When CaTi2O4-type MgCr2O4 is calculated with r2SCANh, the elastic stiffness c33 is 397 GPa, the elastic stiffness c44 is 139 GPa and the elastic stiffness c66 is 131 GPa. We ran r²SCAN on scheelite-type LiGdF4 and found that its local spin moment on Gd is 6.88 μB. We ran GGA-PBE on cubic FeS2 and found that its elastic stiffness c33 is 400 GPa, its elastic stiffness c44 is 112 GPa and its elastic stiffness c66 is 112 GPa. Experimentally, FeS2 (Pa-3) has a C44 of 105.2 GPa (pyrite, single crystal, 298 K). We ran r2SCANh on CoP in Pnma and found that its elastic stiffness c33 is 361 GPa, its elastic stiffness c44 is 115 GPa and its elastic stiffness c66 is 124 GPa. We ran BEEF-vdW on 1T-VSe2 in P-3m1 and found that its magnetic moment is 0.34 μB per atom. When Heusler Pd2ZrAl is calculated with MACE-MPA-0 (a learned potential that was trained on PBE), at its own relaxed structure and not DFT's, the formation enthalpy is -0.80 eV atom⁻¹. When cubic GeTe in Fm-3m is calculated with revPBE, the optical permittivity ε_opt is 71.1. In experiments on GeTe (R3m), the electronic permittivity is 36 (295 K). We ran revPBE on delafossite AgInO2 in R-3m and found that its formation enthalpy is -0.93 eV atom⁻¹. We ran revPBE+D3 on NaCl-type LiH (remark: of the electrons alone, at long wavelengths) and found that its refractive index is 2.13 and its birefringence magnitude is 0.000. In experiments on LiH (Fm-3m), the refractive index is 1.9847 (at 589.2 nm, 298 K, prism refraction). When post-perovskite CaIrO3 is calculated with r2SCANh, the calculated Eg is 0.94 eV. In the lab, CaIrO3 (Cmcm) shows a band gap of 0.34 eV (post-perovskite, resistivity). We ran r²SCAN on tetragonal HfAu in P4/nmm, #129 and found that its unit cell dimension a is 3.491 Å and its c is 6.330 Å. As measured, it has a = 3.46 Å (TiCu type (B11)). When hexagonal Cs2W3O9(TeO3) in P63, #173 is calculated with GGA-PBEsol, the optical permittivity ε_opt is 4.57.